Simulation summary

GLLB-SC run on CuInO8W2 (C2/c), ε_biax = -0.5% in the (001) plane finished: computed smallest valence-to-conduction band gap at the same k-point = 1.769 eV
vdW-DF run on BaSb2Te4, isolated sheet, fixed PbSb2Te4 cell finished: computed smallest valence-to-conduction band gap at the same k-point = 1.175 eV
GW (G0W0 from PBE) run on ordered Mg0.5Zn0.5O (P3m1), uniaxial strain ∥ [0001]: +1.6% finished: computed smallest valence-to-conduction band gap at the same k-point = 3.359 eV [lab value: Mg0.5Zn0.5O (alloy, P63mc): band gap = 4.5 eV (film)]
HSE06 run on Li2HfO3 (lithium hafnate) (C2/m) finished: computed smallest valence-to-conduction band gap at the same k-point = 6.350 eV
GW (G0W0 from PBE) run on Ga3AlAs4 (Amm2) finished: computed smallest valence-to-conduction band gap at the same k-point = 1.121 eV [lab value: Ga0.75Al0.25As (alloy, F-43m): band gap = 1.81 eV (film, 300 K, direct, reflectivity)]
HSE06+D3(BJ) run on Cu7InO4 (P2/m) finished: computed smallest valence-to-conduction band gap at the same k-point = 1.363 eV
RPBE run on LaBiGa2O6 (P-3m1) finished: computed smallest valence-to-conduction band gap at the same k-point = 2.778 eV
HSE06@PBE run on ordered Ge0.5Si0.5O2 (C2), uniaxial strain ∥ [001]: +3% finished: computed smallest valence-to-conduction band gap at the same k-point = 6.369 eV
PBE0 run on Nb2O5 (C2/m) finished: computed smallest valence-to-conduction band gap at the same k-point = 4.800 eV [lab value: Nb2O5 (orthorhombic, Pbam): band gap = 3.5 eV]
PBE run on CdCu2SiTe4 (I-42m) finished: computed smallest valence-to-conduction band gap at the same k-point = 0.288 eV
r²SCAN run on AsNb2O10Sb (Pm) finished: computed smallest valence-to-conduction band gap at the same k-point = 0.684 eV
r²SCAN run on Mo3S7SeW (P3m1) finished: computed smallest valence-to-conduction band gap at the same k-point = 1.344 eV
HSE06@PBE run on Hg3O6S (P3121) finished: computed smallest valence-to-conduction band gap at the same k-point = 2.198 eV
HSE06@PBE run on rutile SnO2 (P42/mnm), +0.75% shear strain between [100] and [001] finished: computed smallest valence-to-conduction band gap at the same k-point = 2.378 eV [lab value: unstrained SnO2 (rutile, P42/mnm): band gap = 3.5 eV]
PBE+D3(BJ) run on WMo3S6Se2 (P3m1), +2% biaxial strain in the (0001) plane (remark: doubtful: the gap is so narrow that the bands may be crossed or inverted) finished: computed smallest valence-to-conduction band gap at the same k-point = 0.597 eV
SCAN run on rock-salt gallium nitride finished: computed smallest valence-to-conduction band gap at the same k-point = 3.301 eV [lab value: GaN (wurtzite, P63mc): band gap = 3.5 eV (300 K)]
MS2 run on AlN3ScY (Cm) finished: computed smallest valence-to-conduction band gap at the same k-point = 1.219 eV
HSE06@PBE run on wurtzite MgTe (P63mc) finished: computed smallest valence-to-conduction band gap at the same k-point = 3.136 eV [lab value: band gap = 3.49 eV (β, wurtzite, direct)]
HSE06 run on trigonal tellurium, uniaxial strain ∥ [1-100]: +1% finished: computed smallest valence-to-conduction band gap at the same k-point = 0.399 eV [lab value: unstrained Te (P3121): band gap = 0.33 eV (298 K)]
HSE06@PBE run on Al2GaN3 (P-3m1), ε_biax = +1.2% in the (0001) plane finished: computed smallest valence-to-conduction band gap at the same k-point = 3.787 eV [lab value: Al2GaN3 (alloy, P63mc): band gap = 4.87 eV (film, optical transmittance and reflectance)]
PBE+D3(BJ) run on layered hexagonal aluminum nitride (P63/mmc), initial structure: P63/mmc finished: computed smallest valence-to-conduction band gap at the same k-point = 3.434 eV [lab value: AlN (F-43m): smallest direct gap = 5.93 eV (film, spectroscopic ellipsometry)]
GW (G0W0 from PBE) run on ordered Si0.5Ge0.5 (P-6m2), ε_biax = -1% in the (10-10) plane finished: computed smallest valence-to-conduction band gap at the same k-point = 0.880 eV
PBE0@PBE run on Pb2GaSbO6 (P4/mmm), +1% biaxial strain in the (100) plane finished: computed smallest valence-to-conduction band gap at the same k-point = 2.412 eV
HSEsol run on BiC2Nb (P63mc) finished: computed smallest valence-to-conduction band gap at the same k-point = 1.717 eV